## antifluorite Li₂Se [Fm3̄m]
r²SCAN+D3(BJ) results
V/N: 17.3 A^3/atom
expt.: volume 18.05 Å³/atom (diffraction)

## GeSiCSn [P3m1], neutral Si interstitial, 32-atom cell
DFT-PBEsol results
calculated E_LUMO − E_HOMO: 0.000 eV